Ga2Cr (#191) / MACE-MPA-0 (machine-learned potential) (remark: without LO-TO splitting) / highest optical phonon frequency at Γ 224 cm^-1
silver lanthanum molybdate (#82), ε_biax = +1.5% in the (001) plane / r2SCAN (remark: without LO-TO splitting) / highest optical phonon frequency at Γ 893 cm^-1
MgGeAs2 (I-42d), at 2 GPa / PET-MAD-S 1.6+D3(BJ) (machine-learned potential) (remark: without LO-TO splitting) / highest optical phonon frequency at Γ 313 cm^-1
CuAg2C3N3S3 (Cm), +3.6% biaxial strain in the (001) plane, other dimensions held / PBEsol (remark: without LO-TO splitting) / highest optical phonon frequency at Γ 2153 cm^-1
aluminum antimonide, +1.5% shear, axes [110] and [001] / HSE06 (remark: without LO-TO splitting) / highest optical phonon frequency at Γ 321 cm^-1 [lab value: unstrained AlSb (F-43m): highest zone-centre phonon 319 cm⁻¹ (infrared reststrahlen reflectivity)]
InPdCoSc (#216) / PBEsol (remark: without LO-TO splitting) / highest optical phonon frequency at Γ 234 cm^-1
Al4ScP3Se3 (#25) / MACE-MPA-0 (machine-learned potential) (remark: without LO-TO splitting) / highest optical phonon frequency at Γ 405 cm^-1
PtSnS2Te2 (#10), under uniaxial strain of -1.2% in the [100] direction / HSE06+D3(BJ) (remark: without LO-TO splitting) / highest optical phonon frequency at Γ 326 cm^-1
HfNbSi2O7 (C2) / PBEsol (remark: without LO-TO splitting) / highest optical phonon frequency at Γ 1151 cm^-1
HfMgN2 (#166), pressure: 2.5 GPa / SevenNet-l3i5 (machine-learned potential) (remark: without LO-TO splitting) / highest optical phonon frequency at Γ 646 cm^-1
CaSrS2 (#166) / MACE-MPA-0 (machine-learned potential) (remark: without LO-TO splitting) / highest optical phonon frequency at Γ 242 cm^-1
BaLi2AsP (#107) / PET-MAD-S 1.6 (machine-learned potential) (remark: without LO-TO splitting) / highest optical phonon frequency at Γ 390 cm^-1
Cd2SSe (I41/amd), at 2 GPa / PBEsol (remark: without LO-TO splitting) / highest optical phonon frequency at Γ 251 cm^-1
InRu2Y3 (#123), ε_biax = -1% in the (110) plane / PBEsol (remark: without LO-TO splitting) / highest optical phonon frequency at Γ 221 cm^-1
Al4NbLa (#216) / MACE-MPA-0 (machine-learned potential) (remark: without LO-TO splitting) / highest optical phonon frequency at Γ 409 cm^-1
Sc5FeTe6 (P-31m) / r2SCAN (remark: without LO-TO splitting) / highest optical phonon frequency at Γ 225 cm^-1
As3PSe6 (#6) / PET-OMat-S+D3(BJ) (machine-learned potential) (remark: without LO-TO splitting) / highest optical phonon frequency at Γ 318 cm^-1
Ca3BeO4 (#121) / r2SCAN (remark: without LO-TO splitting) / highest optical phonon frequency at Γ 613 cm^-1
GaCo2Y3 (#123) / PBEsol (remark: without LO-TO splitting) / highest optical phonon frequency at Γ 201 cm^-1
TiSi2C3 (#25) / PET-OMAD-S (machine-learned potential) (remark: without LO-TO splitting) / highest optical phonon frequency at Γ 815 cm^-1
LiNbO3-type magnesium titanate (#161) / HSE06 (remark: without LO-TO splitting) / highest optical phonon frequency at Γ 815 cm^-1 [lab value: MgTiO3 (R-3): highest zone-centre phonon 714 cm⁻¹ (powder, 293 K, Raman spectroscopy)]
Au2GaScO6 (#10) / PBEsol (remark: without LO-TO splitting) / highest optical phonon frequency at Γ 784 cm^-1
TaPt2 (Immm) / PBEsol (remark: without LO-TO splitting) / highest optical phonon frequency at Γ 173 cm^-1
Al3Bi4N7 (#160) / PBEsol (remark: without LO-TO splitting) / highest optical phonon frequency at Γ 552 cm^-1
aluminum monotelluride (#160), pressure: 4 GPa / rev-vdW-DF2 (remark: without LO-TO splitting) / highest optical phonon frequency at Γ 457 cm^-1
In2PSb (#122) / r2SCAN (remark: without LO-TO splitting) / highest optical phonon frequency at Γ 309 cm^-1
Zn2Mg2S3Te (#38), under uniaxial strain of -3.6% in the [010] direction / PBEsol (remark: without LO-TO splitting) / highest optical phonon frequency at Γ 391 cm^-1
anti-CdI2-type Ti2O (P-3m1), +4.5% shear strain between [11-20] and [1-100] / HSE12s (remark: without LO-TO splitting) / highest optical phonon frequency at Γ 521 cm^-1
MoMnIrNi (Pmmm) / r2SCAN (remark: doubtful; without LO-TO splitting) / highest optical phonon frequency at Γ 247 cm^-1
BiAgSTe (#160), constrained to the NaBiSTe lattice / PBEsol (remark: without LO-TO splitting) / highest optical phonon frequency at Γ 182 cm^-1
Cu2NiNb (#99) / HSE06 (remark: without LO-TO splitting) / highest optical phonon frequency at Γ 257 cm^-1
RaLi2GeSe4 (#121), ε_biax = -0.8% in the (001) plane / PET-MAD-S 1.6 (machine-learned potential) (remark: without LO-TO splitting) / highest optical phonon frequency at Γ 284 cm^-1